{"formula": "Hf3ZrC2N2", "sg": "Pm, no. 6", "xc": "LAK", "remark": "doubtful: it includes the strain energy of another functional's geometry", "formation energy [eV atom⁻¹]": -1.50}
{"formula": "MnFeC2O6", "sg": "R-3, no. 148", "case": "superlattice with 1/1 periodicity", "xc": "CHGNet 0.3.0 (machine-learned potential)", "remark": "not the ground state", "Voigt–Reuss–Hill shear modulus [GPa]": 21.98, "Young's modulus E in the Hill approximation [GPa]": 60.27, "maximum zone-centre phonon frequency ω_max of the modelled cell [cm^-1]": 1184, "Poisson's ratio (Voigt–Reuss–Hill average)": 0.371, "longitudinal wave speed c_L in a polycrystal [km/s]": 5.417, "transverse elastic wave velocity in the polycrystal [km/s]": 2.453}
{"formula": "LaScAl2O6", "sg": "P4/mmm, no. 123", "case": "superlattice with 2/2 periodicity", "xc": "GGA-PBEsol", "directionally averaged hole effective mass (harmonic mean) [m₀]": 1.813}
{"formula": "Hf2TiSnC2O2", "sg": "Pm", "case": "1 + 1 superlattice", "xc": "SevenNet-0 (machine-learned potential)", "Voigt–Reuss–Hill shear modulus [GPa]": 34.42, "Young's modulus E in the Hill approximation [GPa]": 93.07, "Poisson's ratio (Voigt–Reuss–Hill average)": 0.352, "longitudinal wave speed c_L in a polycrystal [km/s]": 4.263, "transverse elastic wave velocity in the polycrystal [km/s]": 2.037, "Debye temperature from elastic constants [K]": 279.7}
{"formula": "SnBiSbS4", "case": "sheet, two layers, parallel, S over S", "xc": "DFT-LDA", "interlayer binding energy E_b of the two sheets [J/m^2]": 0.120}
{"formula": "Ti4CoNiCu2", "sg": "P2_1/m, no. 11", "case": "superlattice with 2/2 periodicity", "xc": "GGA-PBEsol", "magnetic moment [Bohr magnetons per atom]": 0.13}
{"formula": "molybdenum diboride (MoB2)", "sg": "P6_3/mmc, no. 194", "xc": "WC", "calculated bandgap [eV]": 0.00, "observed": "MoB2 (hexagonal, P6/mmm): band gap 0 eV (metallic, no gap)"}
{"formula": "Ge2SnSiO8", "sg": "P1, no. 1", "case": "superlattice with 1/1 periodicity", "xc": "MACE-MPA-0 (machine-learned potential)", "Voigt–Reuss–Hill shear modulus [GPa]": 22.66, "Young's modulus E in the Hill approximation [GPa]": 47.50, "maximum zone-centre phonon frequency ω_max of the modelled cell [cm^-1]": 993.8, "Poisson's ratio (Voigt–Reuss–Hill average)": 0.048, "longitudinal wave speed c_L in a polycrystal [km/s]": 3.740, "transverse elastic wave velocity in the polycrystal [km/s]": 2.576}
{"formula": "HfSnS3Se", "sg": "P3m1, no. 156", "xc": "PBE+D3(BJ)", "mean atomic volume [Å³/atom]": 22.9}
{"formula": "gallium monotelluride (GaTe)", "case": "2D sheet", "xc": "PET-OMat-S+D3(BJ) (machine-learned potential)", "formation energy [eV atom⁻¹]": -0.24}
{"formula": "ordered PbSe0.5S0.5", "sg": "P4/nmm, no. 129", "case": "superlattice with 4/4 periodicity", "xc": "PW91", "calculated bandgap [eV]": 0.48, "observed": "PbSe0.5S0.5 (alloy, Fm-3m): band gap 0.33 eV (300 K)"}
{"formula": "BaSrZrSnO6", "sg": "P4/mmm", "case": "2 + 2 superlattice", "xc": "rigid-ion Morse (force field)", "bulk modulus [GPa]": 168}
{"formula": "Y2ScInN4", "sg": "R-3m, no. 166", "case": "superlattice with 2/2 periodicity", "xc": "PET-MAD-S 1.6 (machine-learned potential)", "formation energy [eV atom⁻¹]": -1.53}
{"formula": "Sc2TaNbRu2Fe2", "sg": "Pma2", "case": "2 + 2 superlattice", "xc": "GGA-PBEsol", "ρ [g cm⁻³]": 9.437, "average nearest-neighbor distance [Å]": 2.645, "cell parameter a [Å]": 4.371, "cell length b [Å]": 8.742, "c lattice constant [Å]": 6.240, "mean nearest-neighbour (NN) distance of tantalum for a coordination number of 8 [Å]": 2.635}
{"formula": "SrMgF4", "sg": "P4/mmm", "xc": "SevenNet-l3i5 (machine-learned potential)", "formation energy [eV atom⁻¹]": -3.60}
{"formula": "In2Ga2SbAs3", "sg": "R3m", "xc": "SevenNet-0+D3(BJ) (machine-learned potential)", "mean atomic volume [Å³/atom]": 27.1}
{"formula": "InGa2N2Sb", "sg": "Imm2, no. 44", "xc": "GGA-PBEsol", "mean atomic volume [Å³/atom]": 17.0}
{"formula": "TaAsP", "sg": "P2/m, no. 10", "case": "superlattice with 1/1 periodicity", "xc": "GGA-PBE", "formation energy [eV atom⁻¹]": -0.56}
{"formula": "La4Sb2F4BrCl", "sg": "Pmm2", "case": "1 + 1 superlattice", "xc": "GGA-PBE", "bulk modulus [GPa]": 57}
{"formula": "NiPtAg2Cu4", "sg": "P4/mmm", "case": "2 + 2 superlattice", "xc": "GGA-PBE", "remark": "doubtful: it includes the strain energy of another functional's geometry", "formation energy [eV atom⁻¹]": 0.07}
{"formula": "Ru2Co2Zn2SiGe", "sg": "P-4m2, no. 115", "case": "superlattice with 1/1 periodicity", "xc": "GGA-PBEsol", "D(E) averaged from about 0.4 eV below to about 0.4 eV above E_F [states/eV per atom]": 0.462}
{"formula": "K4Cl2IBr", "sg": "P2/m", "case": "3 + 3 superlattice", "xc": "GGA-PBE", "directionally averaged hole effective mass (harmonic mean) [m₀]": 2.541}
{"formula": "GdScO3", "sg": "P-3m1", "case": "2 + 2 superlattice", "xc": "GGA-PBE", "formation energy [eV atom⁻¹]": -3.35}
{"formula": "Pb2Sn2TeSSe2", "sg": "P4/mmm", "case": "1 + 1 superlattice", "xc": "r2SCAN meta-GGA", "mean atomic volume [Å³/atom]": 29.1}